First-principles data

elpasolite Cs2NaLaCl6 (Fm-3m) was studied in DFT-r2SCAN, where its electronic dielectric constant equals 2.66. Within DFT-r2SCAN, bismuth selenoiodide (Cmc2₁) is found to have an electronic dielectric constant of 8.02. Within DFT-HSE06, akimotoite (MgSiO3) (R-3) is found to have an electronic dielectric constant of 2.97, a wavenumber of the lowest optical phonon at the Γ point of 286 cm-1 and a highest phonon frequency at Γ with the non-analytical term correction of 960 cm-1. In experiments on MgSiO3 (Pbca), the electronic permittivity is 2.69 (along b, 60 K, polarised infrared reflectance). Zn(HCO₂)₂ (Imm2) was studied in DFT-r2SCAN, where its electronic dielectric constant equals 2.64, its wavenumber of the lowest optical phonon at the Γ point equals -136 cm-1 and its highest phonon frequency at Γ with the non-analytical term correction equals 3011 cm-1. Within DFT-r2SCAN, ZrNb₂O₆F₂ (Cm) is found to have an electronic dielectric constant of 4.57. Rb2ZrBr6 (Fm-3m) was studied in DFT-r2SCAN, where its electronic dielectric constant equals 3.41. InPaO4 (R-3m) was studied in DFT-r2SCAN, where its electronic dielectric constant equals 5.44, its wavenumber of the lowest optical phonon at the Γ point equals 98 cm-1, its highest phonon frequency at Γ with the non-analytical term correction equals 603 cm-1 and its average frequency ω_avg of the polar lattice vibrations equals 228 cm-1. Within DFT-r2SCAN, Sc₁₆O₂₁ (P1̄) is found to have an electronic dielectric constant of 7.68, a lowest optic-mode frequency ω_opt,min of 96 cm-1, a highest phonon frequency at Γ with the non-analytical term correction of 691 cm-1, a largest principal component of the Born dynamical charge on scandium of 7.13 e and a largest principal refractive index of 3.13.